Simulation summary

SCAN gives YB6 in Pm-3m a shear modulus of a randomly oriented polycrystal of 86.1 GPa, a Young's modulus of a randomly oriented polycrystal of 223 GPa, a Poisson's ratio (polycrystalline average) of 0.295, a second-order elastic constant C11 of 487 GPa, a second-order elastic constant C12 of 29.0 GPa and a second-order elastic constant C13 of 29.0 GPa. Experiment gives it a Young's modulus of 383 GPa. vdW-DF-cx gives cubic perovskite calcium titanium trioxide a mean atomic volume of 11 Å³ per atom. In the lab, CaTiO3 (Pnma) shows a volume of 11.18 Å³/atom (diffraction). r2SCAN+D4 gives jadarite NaLiHSiB₃O₈ a mean atomic volume of 10 Å³ per atom. In experiments on it, the volume is 9.90 Å³/atom (298 K, diffraction). r2SCAN+D4 predicts that antifluorite Be2B in Fm-3m has a bulk modulus K of 150 GPa. Experimentally, Be2B (Fm-3m) has a bulk modulus of 124 GPa (298 K, adiabatic).